Within PET-OMat-S (machine-learned potential), the Ta-Co-Al compound TaCoAl2 (space group P4/mmm) is found to have a lowest optical phonon at the zone centre (negative if imaginary) of 110.4 cm⁻¹.

Within PBEsol, the indium aluminum nitride InAlN2 (space group R3m) (under 1.5 GPa pressure) (remark: doubtful) is found to have a static permittivity of 11.0.

ZrSn3Se8 (space group R-3m) was studied in r2SCAN, where its calculated band gap equals 0.25 eV.

Ga5AlP3As3 (space group Pm) ((010) in-plane biaxial strain of +1.2%) was studied in GFN1-xTB (tight binding), where its volume equals 23.3 Å³ per atom.

Within PW91, the indium gallium arsenide In2Ga3As5 (space group R3m) ((0001) in-plane biaxial strain of +1%) is found to have a calculated band gap of 0.00 eV. When Ga0.6In0.4As (alloy, F-43m) is measured, the band gap is 0.9 eV (polycrystal, direct, n-type, extrapolated to 0 K, optical absorption).

Within PBE, the zirconium tantalum niobium nitride Zr2TaNbN4 (space group P-6m2) ((11-20) in-plane biaxial strain of -0.75%) is found to have a volume of 11.3 Å³ per atom.

Within PBE, the Nb-W-Zn compound Nb3W3Zn4 (space group Amm2) is found to have a lattice constant a of 3.431 Å, a lattice constant b of 9.583 Å, a lattice constant c of 9.587 Å, a density of 11.50 g/cm³, a mean distance to the nearest neighbour of 2.499 Å and a shortest distance from Nb to its first shell of neighbours of 2.561 Å.

In (space group I41/amd) was studied in PBE, where its volume equals 28.7 Å³ per atom. Experiment gives In (I4/mmm) a volume of 26.14 Å³/atom (diffraction).

Within r²SCAN+rVV10, PbO (space group Pmn21) (+1.5% biaxial strain in the (010) plane, other dimensions held) is found to have an energy relative to the unstrained cell of 1.660 meV/atom and a mean in-plane stress, positive in tension of 1.302 GPa.

Within PBE, the Fe-Pt-Pd-Ni compound Fe2PtPd3Ni2 (space group Amm2) is found to have a net moment of 1.15 μB per atom.

GeSi5N8 (space group R-3m) (-1.5% biaxial strain in the (0001) plane) was studied in PBEsol, where its lowest optical phonon at the zone centre (negative if imaginary) equals 227.0 cm⁻¹, its mean electronic relative permittivity equals 5.467, its long-wavelength refractive index (mean over directions) equals 2.338 and its birefringence (extraordinary less ordinary index) equals 0.052.

Within PBEsol0, Sr2GeMnO6 (space group P-3m1) (under 1.5 GPa pressure) (remark: not the ground state) is found to have a calculated band gap of 4.65 eV.